DFT results

- marcasite FeTe$_{2}$ in Pnnm: DFT (r2SCAN) lattice constant a 5.629 Å, lattice constant b 6.657 Å, lattice constant c 4.042 Å; vs observed: a = 5.26 Å (ε, oP6, on the paper's own axes)
- PbTlI$_{3}$ in Cmcm: r2SCAN+D4 lattice constant a 4.648 Å, lattice constant b 15.118 Å, lattice constant c 11.897 Å; vs observed: a = 4.622, b = 14.871, c = 11.814 Å (295 K, powder X-ray diffraction, on the paper's own axes)
- RhGe in Pnma: revPBE+D3 lattice constant a 5.685 Å, lattice constant b 3.173 Å, lattice constant c 6.494 Å; vs observed: a = 5.704, b = 3.215, c = 6.504 Å (orthorhombic MnP-type, Pnma setting, single crystal X-ray diffraction, on the paper's own axes)
- Co$_{3}$CeB$_{2}$ in P6/mmm: PBE+D3 lattice constant a 4.991 Å, lattice constant c 2.988 Å; vs observed: a = 5.061, c = 3.038 Å (diffraction)
- Ag$_{2}$Y in I4/mmm: SCAN lattice constant a 3.701 Å, lattice constant c 9.176 Å; vs observed: a = 3.701, c = 9.201 Å (MoSi2 type)
- C15 TaV2 in Fd-3m: optB86b-vdW lattice constant a 7.080 Å; vs observed: a = 7.16 Å (diffraction)
- PbAlO$_{4}$B in Pnma: AM05 lattice constant a 7.103 Å, lattice constant b 5.774 Å, lattice constant c 8.022 Å; vs observed: a = 6.921, b = 5.713, c = 8.021 Å (diffraction, on the paper's own axes)
- BaSrTi2O6 in Fm-3m: DFT (PBEsol) lattice constant a 7.865 Å
- ZrSiS in P4/nmm: HSEsol lattice constant a 3.522 Å, lattice constant c 7.975 Å; vs observed: a = 3.55 Å (tetragonal)
- AlB2-type LuB$_{2}$ in P6/mmm: optB86b-vdW lattice constant a 3.226 Å, lattice constant c 3.685 Å; vs observed: a = 3.246, c = 3.704 Å (hexagonal)
- δ-SnAu: r2SCANh lattice constant a 4.354 Å, lattice constant c 5.594 Å; vs observed: a = 4.31, c = 5.51 Å (NiAs type)
- Mn$_{2}$Ti Laves phase: BEEF-vdW lattice constant a 4.741 Å, lattice constant c 7.857 Å; vs observed: a = 4.831, c = 7.939 Å (MgZn2 type, X-ray diffraction)
- L21 FeCo$_{2}$Ge: HSEsol lattice constant a 5.658 Å; vs observed: a = 5.743 Å
- Mo$_{2}$Hf in Fd$\bar{3}$m: DFT (r2SCAN) lattice constant a 7.552 Å; vs observed: a = 7.56 Å (C15 Cu2Mg type)
- beta-YF$_{3}$: revPBE+D3 lattice constant a 6.195 Å, lattice constant b 6.935 Å, lattice constant c 4.768 Å; vs observed: a = 6.354, b = 6.854, c = 4.395 Å (diffraction, on the paper's own axes)
- TiOCl in Pmmn: DFT (PBEsol) lattice constant a 3.207 Å, lattice constant b 3.970 Å, lattice constant c 7.982 Å; vs observed: a = 3.354 Å (295 K, powder X-ray Rietveld refinement, on the paper's own axes)
- YbPO$_{4}$ in I4$_{1}$/amd: vdW-DF3-opt2 lattice constant a 6.844 Å, lattice constant c 6.029 Å; vs observed: a = 6.816, c = 5.966 Å (tetragonal)
- hexagonal NbB$_{2}$: rVV10 lattice constant a 3.112 Å, lattice constant c 3.356 Å; vs observed: a = 3.089, c = 3.3 Å (ε, AlB2 type)
- monoclinic TlAsSe2 in P21/c: rVV10 lattice constant a 6.340 Å, lattice constant b 24.167 Å, lattice constant c 12.817 Å, cell angle β 109.78 degrees
- type-I clathrate K$_{4}$Si$_{23}$: MS2 lattice constant a 10.247 Å; vs observed: a = 10.275 Å (clathrate I)
- cubic AgCs$_{2}$SbCl$_{6}$: DFT (r2SCAN) lattice constant a 10.710 Å; vs observed: a = 10.701 Å (powder X-ray diffraction)
- orthorhombic ZnSiN2 in Pna21: PBE0 lattice constant a 5.238 Å, lattice constant b 6.262 Å, lattice constant c 5.018 Å; vs observed: a = 5.246, b = 6.28, c = 5.022 Å (powder XRD, on the paper's own axes)
- ScPd in Pm-3m: hybrid DFT (HSE06) lattice constant a 3.296 Å; vs observed: a = 3.283 Å (experimental lattice constant quoted from earlier work)
- SnMn$_{3}$ in P6$_{3}$/mmc: optB86b-vdW lattice constant a 5.444 Å, lattice constant c 4.337 Å; vs observed: a = 5.66, c = 4.53 Å (hexagonal DO19)
- rock-salt BaSe in Fm$\bar{3}$m: LAK lattice constant a 6.714 Å; vs observed: a = 6.6 Å (cubic, 298 K)
- NaSb in P2$_{1}$/c: r2SCANh lattice constant a 6.793 Å, lattice constant b 6.322 Å, lattice constant c 12.465 Å, cell angle β 117.38 degrees; vs observed: a = 6.8, b = 6.34, c = 12.48 Å (experimental cell quoted from Crystal Structures 1, on the paper's own axes)
- ZnTe in F-43m: hybrid DFT (HSE06) lattice constant a 6.150 Å; vs observed: a = 6.104 Å (300 K)
- HgCr2Se4 in Fd-3m: optB86b-vdW lattice constant a 10.810 Å; vs observed: a = 10.737 Å (cubic spinel, 300 K, X-ray diffraction)
- SnCu$_{2}$S$_{3}$ in Cc: B3LYP lattice constant a 6.802 Å, lattice constant b 11.802 Å, lattice constant c 6.817 Å, cell angle β 109.37 degrees; vs observed: a = 6.653, b = 11.537, c = 6.665 Å (single crystal, single-crystal X-ray diffraction, on the paper's own axes)
- α-USi$_{2}$: RPBE lattice constant a 3.938 Å, lattice constant c 14.298 Å; vs observed: a = 3.98 Å (X-ray diffraction)
- KTaO3 in Pm-3m: vdW-DF3-opt2 lattice constant a 4.000 Å; vs observed: a = 3.989 Å (perovskite, cubic, 298 K)
- C15 Zn$_{2}$Hf: PBE+D3 lattice constant a 7.251 Å; vs observed: a = 7.32 Å (experimental value quoted from Drašner and Blažina)